Simulation summary

[r²SCAN+U+rVV10] vacancy-ordered double perovskite Cs2WCl6 (Fm-3m): volume = 29.5 Å³/atom; vs expt.: volume = 29.87 Å³/atom (293 K, diffraction)
[r²SCAN+U] TlFeCrO5 (Ima2): computed least direct gap = 2.11 eV
[r²SCAN+rVV10] K4Li2Hg2S5 (Fmm2): formation energy = -1.05 eV/atom
[DFT-r2SCAN] YFe5Pt4 (Cmmm): formation energy = -0.41 eV/atom
[DFT-PBEsol] Zr6RePd2 (P-62m): formation energy = -0.29 eV/atom
[r²SCAN+rVV10] cotunnite (PbCl2): density = 5.97 g/cm³, energy above competing phases = -754 meV/atom, cohesive energy = 3.37 eV/atom; vs expt.: density = 5.85 g/cm³ (cotunnite), cohesive energy = 2.756 eV per atom (standard enthalpy of atomisation at 298 K)
[DFT-r2SCAN] AcBiTe (Pnma): net magnetic moment = 0.00 μB/atom
[r²SCAN+rVV10] KUS2 (R-3m) (remark: the magnetic order is undecided): largest atomic moment = 2.52 μB, magnetisation = 0.33 T, size of the spin polarisation at Fermi level = 100 %, lead of parallel spins over the best other order = 0.0 meV per magnetic atom
[GW (G0W0@r²SCAN)] Zn3PCl3 (Pm): computed band gap = 3.33 eV
[DFT-PBE] Mn9Co8B2 (Cmmm): largest atomic moment = 2.84 μB, magnetisation = 1.90 T, size of the spin polarisation at Fermi level = 60 %, lead of parallel spins over the best other order = 5 meV per magnetic atom
[DFT-r2SCAN] Sr2SiO4 (I4/mmm): computed least direct gap = 5.18 eV
[r²SCAN+rVV10] Yb2InBr5 (I4/mcm): formation energy = -1.80 eV/atom